CaFeSb2 [P4/nmm], at 1 gigapascals
functional: GGA-PBEsol
volume: 22.2 Å³/atom

MnFePdNi [P2/m]
functional: GGA-PBEsol
remark: not the ground state
volume: 12.5 Å³/atom

corundum-type gallium sesquioxide
functional: MACE-MPA-0 (machine-learned potential)
volume: 10.0 Å³/atom
experiment: Ga2O3 (C2/m): volume 10.44 Å³/atom (273 K, diffraction)

ordered Cd0.25Zn0.75O [R-3m]
functional: PBEsol+U
volume: 10.5 Å³/atom

BaYSe2F [P4/mmm]
functional: GGA-PBEsol
volume: 26.4 Å³/atom

LaYIn2O6 [P4/mmm]
functional: GGA-PBEsol
volume: 13.8 Å³/atom

Au5Sn4Bi [P3m1]
functional: PET-OMAD-S (machine-learned potential)
volume: 23.5 Å³/atom

CaZrN2 [R-3m]
functional: SevenNet-0 (machine-learned potential)
volume: 13.5 Å³/atom

Mg6Zn3HgS2Te8 [Cm], ε_biax = +2% in the (100) plane
functional: GGA-PBEsol
volume: 30.4 Å³/atom

CsS3I [R3m]
functional: GGA-PBEsol
remark: doubtful
volume: 36.4 Å³/atom

SrH2S2 [P-3m1]
functional: vdW-DF
volume: 23.2 Å³/atom

In3Al2N4As [Imm2], +0.8% biaxial strain in the (001) plane
functional: GAM
volume: 16.3 Å³/atom